Simulation summary

ZnGeO3 (space group Pnma) / DFT-PBEsol / volume 9.3 Å³/atom
SnO (space group Pca21), sheet, 2 layers / r2SCAN+rVV10 / cleavage energy 0.39 J/m2
Sc3As2S (space group C2/c) / DFT-PBEsol / density of states within about 0.4 eV of the Fermi level 0.316 states/eV per atom
Ni1 S2 (space group Pnnm) / r2SCAN+rVV10 / volume 14.8 Å³/atom; vs lab value: Ni1 S2 (Pa-3): volume 15.24 Å³/atom (135 K, diffraction)